Computed values

Crystal & Symmetry & measured & Method & Remark & Theoretical band gap [eV] \\
\hline
orthorhombic perovskite GdGaO$_{3}$ & - & - & HSE06 & - & 5.72 \\
Ba$_{3}$Mo$_{2}$O$_{9}$ & R$\bar{3}$m, rhombohedral & - & HSE06 & - & 3.47 \\
Ga$_{7}$AsSe$_{20}$ & Cm, monoclinic & - & G0W0 with spin-orbit coupling & - & 1.76 \\
Mg$_{2}$PdCd$_{2}$ & I4/mmm, tetragonal & - & r2SCAN & - & 0.00 \\
Mg$_{2}$HgCdS$_{4}$ & I$\bar{4}$2m, tetragonal & - & G0W0 with spin-orbit coupling & - & 3.06 \\
MgPt & P213 & - & r2SCAN & - & 0.00 \\
TlTaSe$_{3}$ & Pnma, orthorhombic & - & HSE06+D3 & - & 0.39 \\
α-NdB$_{3}$O$_{6}$ & - & - & HSE06 & 4f levels left out & 7.40 \\
Ga$_{2}$GeTe & I$\bar{4}$2d, tetragonal & - & r²SCAN+rVV10 & - & 0.78 \\
NiAl$_{7}$Ru$_{8}$O$_{32}$ & P$\bar{1}$, triclinic & - & HSE06 & - & 1.51 \\
YIrZn$_{2}$ & Cmcm, orthorhombic & - & r2SCAN & - & 0.00 \\
Fr$_{3}$As$_{2}$Cl$_{9}$ & Pnma, orthorhombic & - & HSE06 & - & 3.33 \\
Y$_{16}$Zr$_{15}$SiO$_{56}$ & R$\bar{3}$m, rhombohedral & - & HSE06 & - & 4.24 \\
Li$_{2}$BaP$_{2}$ & I4/mmm, tetragonal & - & DD-r²SCANH with spin-orbit coupling & - & 1.04 \\
Zn2Te3O8 & C2/c & band gap = 3.75 eV (single crystal, optical absorption) & HSE06 & - & 4.83 \\
Ca$_{2}$Ge & Pnma, orthorhombic & - & G0W0 with spin-orbit coupling & - & 0.92 \\